Calculated properties

Compound & Space group & System & experimental value & Method & Remark & Result \\
\hline
Lu₄P₃Sb & Cmmm & - & - & PET-OMat-S (machine-learned potential) & - & VRH shear modulus G 52.07 GPa; Young's modulus E in the Hill approximation 128.5 GPa; Poisson's ratio from the Hill-averaged bulk and shear moduli 0.234; longitudinal wave velocity of the polycrystalline aggregate 4.258 km s⁻¹; isotropic aggregate V$_S$ 2.509 km s⁻¹; Θ$_D$ (elastic) 291.3 K \\
CsRbLiGaH$_6$ & P3m1 & - & - & DD-r²SCANH & - & computed VBM–CBM gap 3.7 eV \\
ordered AuBr$_{0.5}$I$_{0.5}$ & P$\bar{4}$2$_1$m & P = 2 GPa & - & rVV10 & - & lowest ω$_{opt}$(Γ) (< 0 if imaginary) 24.24 cm⁻¹ \\
GaN & R3m & +1.6% biaxial strain in the (0001) plane & - & DFT (PBEsol) & - & strain-induced change in total energy 7.632 meV atom⁻¹; direction-averaged in-plane stress σ$_{ip}$ (positive for tension) 6.546 GPa \\
SrSiO3 & Pm-3m & -1.5% uniaxial strain along [110] & - & LC-ωPBE & - & computed VBM–CBM gap 10.6 eV \\
ScPdP & F-43m & on the lattice of ScPdAs & - & DFT (r2SCAN) & - & mean nearest-neighbour distance 2.639 Å; mean P-site bond distance (CN = 4) 2.639 Å \\
MgHfN2 & Pnma & - & - & TASK & - & computed lowest direct band-gap energy E$_{dir}$ 2.640 eV \\
InB$_4$P$_4$Sb & I$\bar{4}$ & lattice parameters set to GaB$_4$P$_4$Sb values & - & hybrid DFT (HSE06) & - & computed lowest direct band-gap energy E$_{dir}$ 2.178 eV \\
V$_3$PdN & Pm$\bar{3}$m & - & - & GAM & - & density of states N(E) averaged over approximately E$_F$ ± 0.2 eV 0.992 states/eV per atom \\
TaNi$_2$ & Cmmm & - & TaNi2 (I4/mmm): volume = 13.11 Å³/atom (diffraction) & MACE-MPA-0 (machine-learned potential) & - & volume per atom 13 Å3/atom \\
Hf$_2$ZrTi$_3$N$_6$ & C2/m & P = 6 GPa & - & DFT (r2SCAN) & without LO-TO splitting & top zone-centre optical mode 569 cm⁻¹ \\
La$_2$NiPd & P4/mmm & - & - & PET-OMat-S (machine-learned potential) & - & volume per atom 24 Å3/atom \\
TaSi$_2$C$_3$ & P3m1 & -1% axial strain in the [0001] direction & - & hybrid DFT (HSE06) & - & volume per atom 12 Å3/atom \\
CaVMnP$_2$ & I$\bar{4}$m2 & - & - & MACE-MPA-0 (machine-learned potential) & doubtful: it relaxed to a cell whose proportions differ from the given one's by over 8% & compression modulus 53 GPa \\
ordered Mg$_{0.125}$Cd$_{0.875}$Te & P3m1 & - & - & DFT (PBEsol) & - & E$_f$ -0.4 eV/atom \\
Cd$_3$Zn$_4$Te$_7$ & R3m & - & - & DD-r²SCANH & - & computed lowest direct band-gap energy E$_{dir}$ 1.810 eV \\
tantalum disilicide (TaSi$_2$) & Fddd & under +4.5% shear between [100] and [001] & - & SevenNet-0 (machine-learned potential) & - & strain-induced change in total energy 5.676 meV atom⁻¹; shearing stress 2.741 GPa \\
Au$_2$PdSn & R3m & - & - & DFT-LDA & doubtful: it includes the strain energy of another functional's geometry & E$_f$ -0.1 eV/atom \\
La$_3$AlC & Pm$\bar{3}$m & - & - & DFT (PBEsol) & - & lowest ω$_{opt}$(Γ) (< 0 if imaginary) -100.2 cm⁻¹ \\
gallium monoxide (GaO) & Imm2 & - & - & PET-OMAD-S (machine-learned potential) & - & lowest ω$_{opt}$(Γ) (< 0 if imaginary) 147.2 cm⁻¹ \\
NaAgLiSb & P6$_3$mc & ε$_{biax}$ = -0.5% in the (0001) plane & - & PET-OMat-S (machine-learned potential) & - & strain-induced change in total energy 0.282 meV atom⁻¹; direction-averaged in-plane stress σ$_{ip}$ (positive for tension) -0.406 GPa \\
Mg2Zn2Se3Te & Pm & - & - & B1WC & - & computed VBM–CBM gap 2.3 eV \\
Pb$_3$S$_2$Se & Immm & - & - & DFT (PBEsol) & - & Θ$_D$ (elastic) 220.8 K \\
ZrScRh10 & C2/m & - & - & MACE-MPA-0 (machine-learned potential) & - & E$_f$ -0.4 eV/atom \\
CsRb$_2$InBr$_4$ & P2/m & - & - & DFT (r2SCAN) & - & E$_f$ -1.8 eV/atom \\
CoNi$_3$Pt$_2$ & P3m1 & - & - & PBEsol+DMFT & - & largest long-lived d-shell local moment in the paramagnetic state 1.405 Bohr magnetons; largest instantaneous d-shell magnetic moment 1.835 Bohr magnetons; quasiparticle mass enhancement factor m*/m$_b$ 2.742 \\
aluminium niobate (AlNbO$_4$) & F$\bar{4}$3m & - & - & GW (G0W0 from HSE06) & - & computed VBM–CBM gap 7.9 eV \\
LiZnNO$_4$ & I$\bar{4}$ & - & - & hybrid DFT (HSE06) & - & computed VBM–CBM gap 6.4 eV \\
BaMg$_2$Ag$_2$ & I4/mmm & - & - & DFT (r2SCAN) & - & E$_f$ -0.2 eV/atom \\
Sc3Ti3Ru2Al4 & I4/mmm & - & - & hybrid DFT (HSE06) & - & density of states N(E) averaged over approximately E$_F$ ± 0.4 eV 0.530 states/eV per atom \\
NaAgLiRhH$_6$ & F$\bar{4}$3m & - & - & DFT-LDA & - & direction-averaged optical dielectric constant 6.088; long-wavelength index of refraction (isotropic average) 2.467; linear birefringence (e-ray index minus o-ray index) 0.000 \\
Ca$_3$Sr$_3$As$_4$P$_2$ & P$\bar{6}$2m & - & - & DFT (r2SCAN) & - & E$_f$ -1.3 eV/atom \\